Calculated properties

crystal & symmetry & case & theory & remark & result & measured \\
\hline
VPbO2 & R-3m & - & PBEsol & - & average DOS within approximately ±0.2 eV of the Fermi level 1.019 states/eV per atom; average band velocity magnitude at E$_F$ 2.130 10⁵ m/s; near-E$_F$ spin polarization 90.02 %; maximum local spin moment 1.478 Bohr magnetons & - \\
Ge$_3$Si & P$\bar{4}$m2 & at 2 GPa & PBEsol on HSE06 bands + SOC & doubtful & 300 K electron mobility averaged over x, y and z 482.7 cm²/(V s); μ$_e$ in the basal plane at 300 K 424.5 cm²/(V s); electron mobility (∥ c, 300 K) 599.1 cm²/(V s); one-third of the trace of the hole mobility tensor at 300 K 1779 cm²/(V s); μ$_h$ (⊥ c, 300 K) 1762 cm²/(V s); μ$_h$ (∥ c, 300 K) 1815 cm²/(V s) & Si0.25Ge0.75 (alloy, Fd-3m): electron mobility = 370 cm²/(V s) (2.9e+16 carriers per cm³) \\
Mg4Bi2O & I4/mmm & - & PBEsol & without LO-TO splitting & highest Γ-point phonon frequency 340 cm⁻¹ & - \\
TiRhCu & C2/c & +4.5% biaxial strain in the (010) plane & r²SCAN & - & average DOS within approximately ±0.2 eV of the Fermi level 0.510 states/eV per atom; total energy per atom referenced to zero strain 53.63 meV per atom; mean in-plane stress σ$_∥$ (positive = tensile) 12.79 GPa & - \\
barium nickel arsenide (BaNiAs$_2$) & Cmcm & - & HSE06 & without LO-TO splitting & highest Γ-point phonon frequency 226 cm⁻¹ & - \\
Zn-Al compound Zn$_7$Al & Fm$\bar{3}$m & - & PBEsol & - & frequency of the lowest Γ-point optical mode (negative values denote imaginary frequencies) 130.3 cm⁻¹ & - \\
Ti3TaC & Pm-3m & - & LDA+SOC & - & ΔE$_f$ -0.28 eV/atom & - \\
Rb2TeO4 & I-42m & - & r²SCAN & - & static k value 4.1 & - \\
GaAg$_2$BSe$_2$S$_2$ & C2 & - & LDA & - & volume per atom 19.3 Å³ per atom & - \\
Al$_5$As$_3$Se$_3$ & Pmm2 & - & MS1 & doubtful & CBM effective mass 0.36 mₑ & - \\
Y$_3$PBi$_2$ & P$\bar{3}$m1 & - & PBEsol & - & volume per atom 27.2 Å³ per atom & - \\
half-Heusler SnCuMg & - & - & PBEsol & - & unit-cell edge length a 6.156 Å; crystallographic density D$_x$ 5.883 g/cm^3; ⟨d$_{NN}$⟩ 2.665 Å; average distance from Sn to its 4 nearest neighbors 2.665 Å & a = 6.26 Å (CaF2 type) \\
TiTe (titanium monotelluride) & P$\bar{6}$m2 & - & AM05 & - & volume per atom 20.8 Å³ per atom & TiTe (P63/mmc): volume = 20.34 Å³/atom (diffraction) \\
strontium tin sulfide (Sr$_6$SnS$_8$) & Fm$\bar{3}$m & - & SCAN & doubtful: it includes the strain energy of another functional's geometry & ΔE$_f$ -2.05 eV/atom & - \\
gold copper indium selenide (AuCuIn$_2$Se$_4$) & I$\bar{4}$ & - & PBEsol & - & frequency of the lowest Γ-point optical mode (negative values denote imaginary frequencies) 17.60 cm⁻¹ & - \\
BiMoN3 & Pmc21 & - & r²SCAN & doubtful & CBM effective mass 1.07 mₑ & - \\
Co$_4$Y$_2$SiGeAs$_2$ & Amm2 & - & WC & - & magnetization M 0.25 μ_B/atom & - \\
Ga$_2$SeTe$_2$ & Imm2 & +3% biaxial strain in the (001) plane, other dimensions held & PBEsol & - & total energy per atom referenced to zero strain 11.77 meV per atom; mean in-plane stress σ$_∥$ (positive = tensile) 1.995 GPa & - \\
silver magnesium rhodium hydride (AgMgRhH$_6$) & F$\bar{4}$3m & - & r²SCAN & - & volume per atom 8.6 Å³ per atom & - \\
CuPt2NiAl4 & Cmmm & - & HISS+SOC & - & average DOS within approximately ±0.2 eV of the Fermi level 0.245 states/eV per atom & - \\
Gd-Ni-Sn compound GdNi$_4$Sn & Cmmm & - & PBEsol & without LO-TO splitting & highest Γ-point phonon frequency 314 cm⁻¹ & - \\
Hf-Ti-Mn compound HfTi$_4$Mn & C2/m & - & N12 & - & average DOS within approximately ±0.2 eV of the Fermi level 0.962 states/eV per atom & - \\
tetragonal diiron boride & I4/mcm & at 8 GPa & HSE12s & doubtful & volume per atom 9.5 Å³ per atom & Fe2B (I4/mcm) at ambient pressure: volume = 9.24 Å³/atom (diffraction) \\
cesium tin gallium fluoride (CsSnGaF$_6$) & P1 & - & HSE06 & doubtful: this method may have relaxed the cell to another structure than the given one & computed smallest valence-to-conduction band gap at the same k-point 6.050 eV & - \\
molybdenum titanium silicide (MoTi$_3$Si$_4$) & Pmm2 & - & vdW-DF3-opt2 & doubtful: it includes the strain energy of another functional's geometry & ΔE$_f$ -0.44 eV/atom & - \\
Y-Sc-In-Ga compound YScInGa & F$\bar{4}$3m & - & HSE06 & doubtful: it includes the strain energy of another functional's geometry & ΔE$_f$ -0.54 eV/atom & - \\
Mn2InSbO6 & R3 & - & r²SCAN & not the ground state & ΔE$_f$ -1.80 eV/atom & - \\
Zr3S2Se4 & R3 & - & rVV10 & - & ΔE$_f$ -1.44 eV/atom & - \\
VAg & P4/nmm & on the lattice of TiAg & revTPSS & doubtful & average band velocity magnitude at E$_F$ 2.996 10⁵ m/s & - \\
ordered In$_{0.5}$Ga$_{0.25}$Al$_{0.25}$P$_{0.75}$As$_{0.25}$ & Cm, #8 & - & HSE06 & - & volume per atom 23.6 Å³ per atom & - \\
LiAgGa2Te4 & I-4 & - & HSE06 & - & computed band gap 1.91 eV & - \\
NaCoF6 & R-3 & on the lattice of NaIrF6 & PBEsol & doubtful: it relaxed to a cell whose proportions differ from the given one's by over 8%; without LO-TO splitting & highest Γ-point phonon frequency 658 cm⁻¹ & - \\